Calculated properties

## As1 Bi1 Ga2 in No. 115, P = 2 GPa
LDA (VWN) results
DOS near E_F (about ±0.2 eV): 0.414 states/eV per atom
mean Fermi velocity ⟨v_F⟩: 9.833 10⁵ m/s

## B1 BaS, -2% [001] uniaxial strain
HSE results
calculated E_g^dir: 3.199 eV
lab value: unstrained BaS (NaCl structure, Fm-3m): smallest direct gap = 3.94 eV (2 K, at X)

## Mg2 N4 Si1 Sn1 in No. 39
MACE-MPA-0 (machine-learned potential) results
transverse acoustic velocity v_T in polycrystalline form: 4.046 km s⁻¹
Debye temperature from elastic constants: 576.6 K

## Co1 Pt3 Si8 in No. 65, +1.5% [001] uniaxial strain
GGA-PBE results
volume per atom: 15.5 Å^3/atom

## Fe4Co in Fmmm, +2% biaxial strain in the (001) plane
EAM (force field) results
E_strained − E_unstrained: 9.195 meV per atom
mean in-plane stress σ_∥ (positive = tensile): 6.065 GPa

## In1 N6 Y5 in No. 12
r²SCAN results
calculated electronic band gap: 1.05 eV

## Cd3 Se1 Te2 in No. 44
PBE+D3(BJ) results
calculated electronic band gap: 0.60 eV

## S3 Se1 Sn1 Ta1, 2D sheet, under an in-plane biaxial strain of +4%
rSCAN results
remark: doubtful
work function φ: 5.65 eV

## Cd2 O5 Zn3 in No. 160, biaxially strained by +3% in the (10-10) plane
GGA-PBE results
volume per atom: 14.5 Å^3/atom

## In3ScO6 in R3, on the lattice of In3GaO6
mBJ results
electron effective mass: 0.38 m_e

## Al1 Ga1 In2 S6 in No. 187
SevenNet-0 (machine-learned potential) results
elastic stiffness coefficient c44: 30.46 GPa
ν_H: 0.375
aggregate compressional wave velocity V_P: 4.948 km s⁻¹
transverse acoustic velocity v_T in polycrystalline form: 2.216 km s⁻¹
Debye temperature from elastic constants: 267.3 K

## C6 Ta4 Ti1 W1 in No. 12, biaxially strained by +1.2% in the (100) plane
GGA-PBE results
volume per atom: 11.1 Å^3/atom

## MgHg2S3 in Pmn21
GGA-PBEsol results
volume per atom: 24.4 Å^3/atom

## ZnO in F-43m, -1% biaxial strain in the (111) plane
LDA+U results
calculated E_g^dir: 1.502 eV
lab value: unstrained ZnO (zinc blende, F-43m): band gap = 3.27 eV

## As1 Ca3 O8 P1 in No. 160, +2% [11-20] uniaxial strain
PET-OMAD-S (machine-learned potential) results
E_strained − E_unstrained: 0.977 meV per atom
uniaxial stress (tension positive): 1.736 GPa

## Cd2 Ge2 Y1 in No. 164
r²SCAN results
DOS near E_F (about ±0.2 eV): 0.339 states/eV per atom

## Cd1 Cu4 S5 in No. 160
PET-OMAD-S (machine-learned potential) results
bulk modulus B: 83 GPa

## As2 Ga4 In1 Sb3 in No. 160, biaxially strained by +3% in the (0001) plane
PET-OMat-S (machine-learned potential) results
volume per atom: 30.1 Å^3/atom

## tetragonal GeO2, biaxially strained by +1% in the (001) plane
GGA-PBEsol results
volume per atom: 9.6 Å^3/atom
lab value: unstrained GeO2 (P42/mnm): volume = 9.23 Å³/atom (diffraction)

## Fe1 O3 Sb1 in No. 161, biaxially strained by -0.5% in the (0001) plane
revTPSS results
calculated electronic band gap: 1.20 eV

## Be1 S1 Te1 Zn1 in No. 8
HSE06@PBE results
calculated electronic band gap: 2.54 eV

## Cu1 Ni1 in No. 129
PET-OMat-S (machine-learned potential) results
volume per atom: 11.2 Å^3/atom

## Al1 N4 Sc2 Y1 in No. 166
MACE-MPA-0 (machine-learned potential) results
volume per atom: 11.6 Å^3/atom

## Pb2SnTiSe6 in Pmm2
GGA-PBE results
formation energy: -0.51 eV atom⁻¹

## LuCrO3 in R-3, on the lattice of LaCrO3
GGA-PBE results
mean NN distance: 2.068 Å
mean Lu-site bond distance (CN = 3): 2.181 Å

## As3 Ga4 P1 in No. 7
PET-OMAD-S (machine-learned potential) results
volume per atom: 22.0 Å^3/atom

## Al1 Br2 Cl2 Cu1 in No. 8
PBE+D3(BJ) results
volume per atom: 23.2 Å^3/atom

## Cd1 Mn5 Se1 in No. 123, ε_biax = +1.6% in the (001) plane, all other strains zero
GGA-PBEsol results
mean NN distance: 2.532 Å
min. Cd–1NN distance: 2.718 Å
longest center-to-vertex distance in the Cd coordination polyhedron: 2.745 Å

## In1 N6 Sc2 Y3 in No. 156, biaxially strained by -1% in the (0001) plane
GGA-PBE results
cell parameter a: 3.336 Å
cell parameter along the c axis: 16.40 Å
crystal density: 5.836 g/cm^3
mean NN distance: 2.345 Å
min. Y–1NN distance: 2.376 Å
longest center-to-vertex distance in the Y coordination polyhedron: 2.416 Å

## As1 Bi1 Ga1 In1 in No. 25, biaxially strained by -2.4% in the (100) plane
LDA results
calculated electronic band gap: 0.00 eV

## WTiSi2 in Pmc21
r²SCAN results
formation energy: -0.36 eV atom⁻¹

## C1 Ge1 in No. 8
GGA-PBEsol results
formation energy: 0.70 eV atom⁻¹